HfWO₅ (space group Pmc2₁, no. 26), on the lattice of TiWO5 by PBEsol → calculated lowest direct band-gap energy E_dir 3.207 eV
ordered PbHf₀.₅Ti₀.₅O₃ (space group I4mm, no. 107), -2% biaxial strain in the (100) plane by PET-OMAD-S+D3(BJ) (machine-learned potential) → volume 13 Å^3/atom
AlB₂N₃ (space group R3̄c, no. 167) by rev-vdW-DF2 → a-axis length 4.699 Å, lattice constant c 19.42 Å, ρ_calc 2.431 g/cm^3, mean nearest-neighbour (NN) spacing 1.520 Å
ordered NaTa₀.₅Nb₀.₅O₃ (space group P4/mmm, no. 123), +3.38% shear strain between [001] and [100] by HSE06@PBE → calculated lowest direct band-gap energy E_dir 3.868 eV
Ta₃SiC₄ (space group P4̄3m, no. 215) by SCAN → calculated E_g 0.0 eV
SiC (space group P63/mmc) by r2SCAN → DOS near E_F (about ±0.2 eV) 0.078 states/eV per atom
beta-GaSe (space group P63/mmc), +3.38% shear strain between [1-100] and [0001] by GW (G0W0@PBE) → calculated lowest direct band-gap energy E_dir 1.779 eV [measured: unstrained GaSe (P63/mmc): smallest direct gap 1.97 eV (powder, diffuse reflectance)]
fcc Pd by PBE → volume 15 Å^3/atom [measured: volume 14.71 Å³/atom (diffraction)]